1. NaCrSe2, (11-20) film, about 8 Å thick (on the ordered crystal's own axes), with Hg for the outermost Na: PBE ionization energy 5.10 eV
2. orthorhombic IrPtSi2 in #26, (010) surface plane, thickness t = 18.1 Å: PBEsol surface energy 2.40 J/m²
3. tetragonal CoAgAl2 in #123, neutral cobalt vacancy (VCo), supercell of 32 atoms: PBEsol density of states N(E) averaged over approximately EF ± 0.4 eV 0.364 states/eV per atom, spin polarization near the Fermi level 1.80 %, total spin moment per cell 1.625 μB, max. atomic spin moment ms 0.470 μB
4. Hf3S5Se in P3m1: HSE06@PBE calculated widest band gap in the vicinity of the Fermi level 1.409 eV, calculated electronic gap between occupied and empty levels 1.409 eV [experimental value: Hf3S5Se (alloy, P-3m1): band gap = 1.73 eV (300 K, optical absorption edge)]
5. tetragonal Ba2HfZrO6 in #123, neutral zirconium vacancy (VZr), 40-atom cell, chemical potentials of the pure elements: PBEsol E_f 16.77 eV
6. Al2MnCu in P4/mmm: optB88-vdW density of states N(E) averaged over approximately EF ± 0.2 eV 0.403 states/eV per atom, average Fermi velocity 4.531 10⁵ m/s, spin polarization near the Fermi level -3.86 %, max. atomic spin moment ms 2.150 μB
7. tetragonal Sn3ZnO4 in #107, sheet, 1L: PBE+D3(BJ) (remark: doubtful) electron affinity 2.67 eV
8. rhombohedral CoNi in #166, (10-10) surface plane, thickness t = 5.6 Å: AM05 density of states N(E) averaged over approximately EF ± 0.2 eV 1.425 states/eV per atom, spin polarization near the Fermi level -78.02 %, max. atomic spin moment ms 1.853 μB
9. monoclinic GaAlAs2 in #10, neutral aluminum vacancy (VAl), 32-atom cell, chemical potentials of the pure elements: PBE (remark: doubtful: it includes the strain energy of another functional's geometry) E_f 2.09 eV
10. tetragonal In2AlNSb2 in #119, (100) surface plane, thickness t = 8.2 Å: PET-OMAD-S (machine-learned potential) surface energy 0.43 J/m²
11. ferroelectric LiTaO3 in R3c, (11-20) surface, 7.8 Å film: PBE electron affinity 3.93 eV
12. orthorhombic PbSiGe2 in #31, (100) surface plane, thickness t = 8.4 Å: PET-OMAD-S (machine-learned potential) surface energy 0.81 J/m²
13. orthorhombic Pt2GeSi in #51, (100) surface plane, thickness t = 5.0 Å: revPBE density of states N(E) averaged over approximately EF ± 0.2 eV 0.170 states/eV per atom
14. 3C-SiC in #216, boron-on-silicon substitution (BSi), sublattice concentration 1/16: MACE-MPA-0 (machine-learned potential) ΔE_sub 1.47 eV
15. monoclinic Ge7Si3 in #8, boron-on-silicon substitution (BSi) (site 3 of 3), sublattice concentration 1/9: vdW-DF2 (remark: doubtful: it includes the strain energy of another functional's geometry) ΔE_sub 0.88 eV
16. rock-salt ScN, (001) surface plane, thickness t = 13.6 Å: PBE ionization energy 3.58 eV
17. rhombohedral Ag in #166, (0001) surface plane, thickness t = 7.0 Å: PBEsol average distance from each atom to its closest neighbor 2.849 Å, film thickness measured between the outermost atomic centers 4.635 Å, shortest interatomic contact 2.849 Å
18. monoclinic Ta3NbC4 in #12, (010) surface plane, thickness t = 4.7 Å: r2SCAN surface energy 3.53 J/m²
19. rhombohedral TlNaF2 in #166: PET-MAD-S 1.6 (machine-learned potential) volume per atom 16.4 Å³ per atom
20. rhombohedral Ga2CO in #160, (11-20) surface plane, thickness t = 6.6 Å: WC (remark: doubtful: it includes the strain energy of another functional's geometry) surface energy 1.37 J/m²
21. monoclinic HfVS4 in #10, sheet, thickness of 2 layers: PBE+D3(BJ) WF 5.82 eV
22. trigonal Sn2S3Te in #156, neutral sulfur vacancy (VS) (site 2 of 3), 24-atom cell, chemical potentials of the pure elements: LDA (remark: doubtful: it includes the strain energy of another functional's geometry) E_f 1.25 eV
23. InSbSeTe2 in R3m, sheet, 1 layer: HSE06 ionization energy 5.80 eV
24. monoclinic RhCo in #12: MACE-MPA-0 (machine-learned potential) bulk modulus 222 GPa
25. chalcopyrite CuGaSe2 in I-42d, (110) surface, 9.9 Å film: PBEsol surface energy 0.43 J/m²
26. HfZr2Si3O12 in P2: revPBE calculated Eg 4.78 eV
27. rhombohedral TaSiC2 in #160, nitrogen-on-carbon substitution (NC) (next to 3 Si and 1 Ta), sublattice concentration 1/14: PBE ΔE_sub -1.01 eV
28. C15 HfV2 in #227: LDA density of states N(E) averaged over approximately EF ± 0.4 eV 2.053 states/eV per atom
29. δ′-Ti2N in I41/amd, neutral Ti vacancy, 30-atom cell: PBEsol density of states N(E) averaged over approximately EF ± 0.4 eV 0.579 states/eV per atom
30. monoclinic SnGeSi4O12 in #5: MACE-MPA-0 (machine-learned potential) ΘD (elastic) 421.1 K
31. C15 CsBi2: r2SCAN lattice parameter along the a axis 9.790 Å [experimental value: a = 9.746 Å (C15)]
32. rhombohedral HfZrC2 in #166, neutral carbon vacancy (VC), supercell of 28 atoms: PBE density of states N(E) averaged over approximately EF ± 0.4 eV 0.193 states/eV per atom